| compound | symmetry | system | theory | theoretical min. direct gap [eV] | experiment |
|---|---|---|---|---|---|
| Al₂Mg₃N₄ | C2/c, no. 15 | uniaxial ε_[001] = +3%, ε⊥ = 0 | PBE+D3(BJ) | 2.666 | - |
| SnGeSi2O8 | C2 | +1.6% uniaxial strain along [100] | GW (G0W0 from PBE) | 6.285 | - |
| AlGaInP₃ | Imm2, no. 44 | - | DFT (PBE) | 1.358 | - |
| Cd₃MgSe₄ | Amm2, no. 38 | [100] axis strained uniaxially by +1.5% | HSE06@PBE | 1.642 | - |
| PbZrO₃ (PZO) | Amm2, no. 38 | under +3.38% shear between [001] and [010] | HSE06@PBE | 3.933 | - |
| ZrHfS₂Se₂ | Cm, no. 8 | [001] axis strained uniaxially by +0.75% | GW (G0W0 from PBE) | 1.206 | - |
| GaAs (gallium(III) arsenide) | R3̄m, no. 166 | - | GW (G0W0 from PBE) | 1.296 | GaAs (F-43m): band gap 1.4 eV (300 K) |
| Sc3InN4 | Cmmm | -1% uniaxial strain along [001] | DFT (PBE) | 0.778 | - |
| SiSe₂ (silicon diselenide) | P3₁21, no. 152 | - | rSCAN | 2.159 | - |
| BaTeO₄ (barium tellurate) | F4̄3m, no. 216 | - | DFT-LDA | 2.002 | - |
| Ba₂AlTaO₆ (barium aluminum tantalate) | P4/mmm, no. 123 | - | revTPSS | 1.287 | - |
| WSSe | P-3m1 | - | PBE0 | 3.018 | WSSe (alloy, P63/mmc): optical gap 1.77 eV (1 layer, micro-photoluminescence peak) |